Pb2HfTiO6 [P4mm, no. 99], -0.8% biaxial strain in the (110) plane by MACE-MPA-0 (machine-learned potential) -> volume per atom 13.8 Å^3/atom
W3O8 [Cmmm, no. 65], +0.75% biaxial strain in the (001) plane by DFT (PBE) -> volume per atom 11.8 Å^3/atom
Cd6Se3TeS2 [P2] by r2SCAN meta-GGA -> volume per atom 25.4 Å^3/atom
MgCdTe2 [P3m1, no. 156] by DFT (PBEsol) -> volume per atom 33.6 Å^3/atom
Ag5CuSn2 [Pmm2, no. 25], -1% uniaxial strain along [010] by PET-OMAD-S (machine-learned potential) -> volume per atom 17.4 Å^3/atom
wurtzite CdTe [P63mc] by r2SCAN meta-GGA -> volume per atom 35.1 Å^3/atom; vs experiment: CdTe (F-43m): volume = 34.01 Å³/atom (diffraction)
Y3Pd4 [R-3, no. 148], at 1 GPa by DFT-LDA -> volume per atom 19.1 Å^3/atom
Ag3Fe [Fm-3m, no. 225] by MACE-MPA-0 (machine-learned potential) -> volume per atom 16.8 Å^3/atom
GePb3C3Sn [R3m, no. 160] by DFT (PBEsol) -> volume per atom 20.6 Å^3/atom
Ba2STe [R-3m], +0.75% biaxial strain in the (0001) plane by r2SCAN meta-GGA -> volume per atom 38.5 Å^3/atom
GaAl2SbAs2 [I-4m2, no. 119], at 2 GPa by r²SCAN+D3(BJ) -> volume per atom 24.0 Å^3/atom
cubic BaZrO3 [Pm-3m, no. 221], +1.2% uniaxial strain along [001] by MACE-MPA-0 (machine-learned potential) -> volume per atom 15.5 Å^3/atom; vs experiment: unstrained BaZrO3 (Pm-3m): volume = 14.73 Å³/atom (diffraction)
zinc-blende GaN [F-43m], -2.4% biaxial strain in the (001) plane by DFT (PBEsol) -> volume per atom 11.1 Å^3/atom; vs experiment: unstrained GaN (P63mc): volume = 11.52 Å³/atom (diffraction)
NaTiO2 [R-3m] by DFT (PBEsol) -> volume per atom 13.0 Å^3/atom
SnSSe [P3m1, no. 156], P3m1 order with 20% unlike pairs by rev-vdW-DF2 -> volume per atom 24.6 Å^3/atom
CsCl-type PdMg [Pm-3m] by PET-MAD-S 1.6 (machine-learned potential) -> volume per atom 15.7 Å^3/atom; vs experiment: volume = 15.78 Å³/atom (diffraction)
CaCdZn10 [P6/mmm, no. 191], +1.2% uniaxial strain along [11-20] by DFT (PBE) -> volume per atom 17.7 Å^3/atom
HfZrN2 [P-6m2, no. 187] by DFT (PBEsol) -> volume per atom 11.6 Å^3/atom
rock-salt PbS, +3% uniaxial strain along [110] by PET-OMAD-S (machine-learned potential) -> volume per atom 25.9 Å^3/atom; vs experiment: unstrained PbS (Fm-3m): volume = 26.06 Å³/atom (250 K, diffraction)
MgZnO2 [P3m1, no. 156], +3% uniaxial strain along [0001] by vdW-DF-C09 -> volume per atom 12.1 Å^3/atom
SrNiPO5 [C2, no. 5] by PBE+U -> volume per atom 13.6 Å^3/atom
ZrS2 [Pa-3, no. 205] by GFN1-xTB (tight binding) -> volume per atom 20.8 Å^3/atom
GeNiSi [F-43m], +1% biaxial strain in the (001) plane by DFT (PBE) -> volume per atom 14.9 Å^3/atom
B3P2As [Cm, no. 8] by DFT-LDA -> volume per atom 11.9 Å^3/atom
Rb2LiBiCl6 [P4/mmm, no. 123] by DFT (PBE) -> volume per atom 32.4 Å^3/atom
Zn4WO7 [F-43m, no. 216] by DFT-LDA (remark: doubtful) -> volume per atom 12.6 Å^3/atom
cubic PbTiO3 [Pm-3m] by r2SCAN meta-GGA -> volume per atom 12.2 Å^3/atom; vs experiment: PbTiO3 (P4mm): volume = 12.67 Å³/atom (158 K, diffraction)
BC8 Sn by DFT (PBEsol) -> volume per atom 31.4 Å^3/atom; vs experiment: Sn (I41/amd): volume = 27.06 Å³/atom (298 K, diffraction)
Cd2STe [P3m1] by revPBE+D3 -> volume per atom 29.2 Å^3/atom
Ca2CdGeO5 [Pmm2, no. 25] by PET-OMAD-S (machine-learned potential) -> volume per atom 19.5 Å^3/atom
Heusler Co2FeGe [Fm-3m, no. 225] by DFT (PBEsol) -> volume per atom 11.4 Å^3/atom
CaPbSn2O6 [P4/mmm, no. 123], at 5 GPa by DFT (PBEsol) -> volume per atom 12.9 Å^3/atom